At the HSE level, Ba₄SbTe₂Br (space group I4/mmm, tetragonal) shows a computed band gap Eg of 1.2 eV. According to GGA-PBEsol, Mg₅S₂SeTe₂ (space group Cm, monoclinic) has a mh* (harmonic average over directions) of 0.662 m_0 and a highest zone-center phonon frequency of the computed cell of 343.8 cm^-1. At the HSE level, Ge₄Sn (space group R3m, rhombohedral) shows a density of states N(E) averaged over approximately EF ± 0.2 eV of 0.021 states/eV per atom. At the PET-MAD-S 1.6 (machine-learned potential) level, Cd₃Zn₂Se₄Te (space group Cm, monoclinic) shows a lowest Γ-point phonon frequency excluding acoustic modes (imaginary reported as negative) of 38.40 cm^-1. At the GGA-PBEsol level, K2SbO3F (space group I4mm) shows an incompressibility of 70 GPa. According to TM, zincblende MnTe has a volume per atom of 31 A^3/atom. In experiments on MnTe (P63/mmc), the volume is 25.08 Å³/atom (diffraction). At the GGA-PBEsol level, AuLaO₂ (space group P6₃/mmc, hexagonal) shows a volume per atom of 15 A^3/atom. At the r²SCAN level, La₄Hg₃Ga (space group R3̄m, rhombohedral) (remark: without LO-TO splitting) shows an ω_max(Γ) of 116 cm^-1.